compound & symmetry & case & functional & remark & highest zone-center phonon frequency [cm-1] & experiment \\
\hline
Sr2ZrRuO6 & No. 87 & - & SevenNet-0 (machine-learned potential) & without LO-TO splitting & 748 & - \\
YLuAl2O6 & No. 14 & - & SevenNet-l3i5 (machine-learned potential) & without LO-TO splitting & 817 & - \\
SiO2 & P6222 & +3% biaxial strain in the (10-10) plane & MACE-MPA-0 (machine-learned potential) & without LO-TO splitting & 1141 & unstrained SiO2 (rutile (stishovite), P42/mnm): highest zone-centre phonon = 967 cm⁻¹ (Raman scattering) \\
ZrTi9Ge6 & No. 38 & - & PET-OMat-S (machine-learned potential) & without LO-TO splitting & 351 & - \\
TiV & No. 65 & - & SevenNet-l3i5 (machine-learned potential) & without LO-TO splitting & 237 & - \\
rock salt ZrN & No. 225 & - & PBEsol & without LO-TO splitting & 501 & - \\
tetragonal PtS & - & +3.6% shear deformation between [110] and [001] & r2SCAN & without LO-TO splitting & 471 & - \\
TaRu11 & R32 & - & PET-MAD-S 1.6 (machine-learned potential) & without LO-TO splitting & 233 & - \\
YSc4Al2N7 & No. 107 & - & SevenNet-l3i5 (machine-learned potential) & without LO-TO splitting & 780 & - \\
GaAlBSb3 & No. 156 & - & PET-MAD-S 1.6 (machine-learned potential) & without LO-TO splitting & 536 & - \\
CoSbS & P213 & -0.8% biaxial strain in the (001) plane & MACE-MPA-0+D3(BJ) (machine-learned potential) & without LO-TO splitting & 338 & - \\
Ge3Si5 & No. 38 & - & LDA & without LO-TO splitting & 489 & - \\
RbKAu2 & No. 225 & at p = 2 GPa & MACE-MPA-0 (machine-learned potential) & without LO-TO splitting & 116 & - \\
Pd3Ag3Sn2 & Pmm2 & - & SevenNet-l3i5 (machine-learned potential) & without LO-TO splitting & 165 & - \\
Cu2O & Pn-3m & +0.75% biaxial strain in the (001) plane & PET-OMat-S (machine-learned potential) & without LO-TO splitting & 620 & unstrained Cu2O (cuprite, Pn-3m): highest zone-centre phonon = 605 cm⁻¹ (single crystal, infrared reflectance with Kramers-Kronig transformation) \\
tetragonal ZrOS & No. 129 & under biaxial strain of +1.5% in the (001) plane, other dimensions fixed & PBE & without LO-TO splitting & 524 & - \\